Crystal  Space group  System  Functional  Remark  Result  measured
wurtzite BeO  P63mc, hexagonal  -  PBEsol  -  K0 217 GPa  bulk modulus = 220.1 GPa (adiabatic)
ordered Al0.25In0.75  Pm-3m, cubic  -  PBE  doubtful: it includes the strain energy of another functional's geometry  mixing energy relative to Al and In in the Fm-3m structure 123.5 meV atom⁻¹  -
Nb3Au  Pm-3n, cubic  -  PBE  -  mean density of states in a window of roughly ±0.2 eV centred on EF 1.471 states/eV per atom  -
NaCl-type InSe  -  -  r2SCAN  -  average volume per atom 25.2 Å^3/atom  -
ZnO  -  under biaxial strain of +1.6% in the (0001) plane  WC  -  theoretical smallest valence-to-conduction band gap at the same k-point 0.930 eV  unstrained ZnO (P63mc): band gap = 3.2 eV (bulk)
Hf2Pd  I4/mmm, tetragonal  -  PBEsol  -  enthalpy of formation -0.52 eV atom⁻¹  -
B2 SiRu  -  -  PBEsol  without LO-TO splitting  ω_max(Γ) 240 cm-1  -
MoVN2  P-6m2, hexagonal  -  SevenNet-l3i5 (machine-learned potential)  -  enthalpy of formation -0.65 eV atom⁻¹  -
rhombohedral KNbO3  -  -  GW (G₀W₀@LDA)  -  theoretical smallest valence-to-conduction band gap at the same k-point 4.505 eV  -
layered LiCoO2  R-3m, rhombohedral  under biaxial strain of +1.2% in the (0001) plane  PET-OMat-S (machine-learned potential)  -  strain energy Es 2.704 meV atom⁻¹; avg. in-plane stress (+ = tension) 4.400 GPa  -
antifluorite Na2Se  Fm-3m  -  AM05  -  effective mass of electrons 0.24 mₑ  -
ScInN2  R3m  +0.8% biaxial strain in the (0001) plane  PBEsol  -  K0 135 GPa  -
ordered InP0.5Sb0.5  P-4m2, tetragonal  -  PBE+D3  -  K0 49 GPa  -
C15 TaV2  Fd-3m, cubic  -  r2SCAN  doubtful  room-temperature resistivity 115.6 μΩ-cm  -
YAuGe  P63mc  -  r²SCAN+D3(BJ)-ATM+SOC  -  average volume per atom 20.6 Å^3/atom  volume = 20.52 Å³/atom (diffraction)
HfVMoC2  R3m  on the lattice of TiVMoC2  PBE  -  mean density of states in a window of roughly ±0.2 eV centred on EF 0.316 states/eV per atom  -
PdIn  Pm-3m  -  LDA  -  elastic constant C44 57.98 GPa; Poisson's ratio from the Hill-averaged bulk and shear moduli 0.394; longitudinal sound speed in the polycrystalline material 4.212 km/s; polycrystalline shear wave velocity 1.764 km/s; θD from the mean sound velocity 232.8 K  -
RuCoAl2  P4/mmm, tetragonal  -  PBEsol  -  a-axis length 2.914 angstrom; c 5.793 angstrom; D_calc 7.225 g/cm3; average nearest-neighbor distance 2.505 angstrom  -
CsLuS2  R-3m, rhombohedral  -  PET-OMAD-S (machine-learned potential)  -  average volume per atom 26.9 Å^3/atom  -
rock-salt BaSe  Fm-3m, cubic  P = 4 GPa  HSE06@PBE  -  theoretical smallest valence-to-conduction band gap at the same k-point 2.719 eV  BaSe (NaCl type, Fm-3m) at ambient pressure: smallest direct gap = 3.66 eV (single crystal, 2 K, direct gap at X point)
IrPdSi2  P4/mmm, tetragonal  -  PET-OMat-S (machine-learned potential)  -  average volume per atom 13.9 Å^3/atom  -
B2NP  P3m1, trigonal  P = 1.5 GPa  r2SCAN  -  a-axis length 2.883 angstrom; c 4.848 angstrom; D_calc 3.168 g/cm3; average nearest-neighbor distance 1.693 angstrom; distance from nitrogen to the closest atom in its first coordination shell 1.598 angstrom; distance from N to its farthest first-shell neighbor 1.737 angstrom  -
NbAs  P-6m2, hexagonal  -  PET-OMAD-S (machine-learned potential)  -  average volume per atom 17.1 Å^3/atom  NbAs (I41md): volume = 17.39 Å³/atom (diffraction)
α-Ti  P63/mmc, hexagonal  -  PET-OMAD-S (machine-learned potential)  without LO-TO splitting  ω_max(Γ) 228 cm-1  -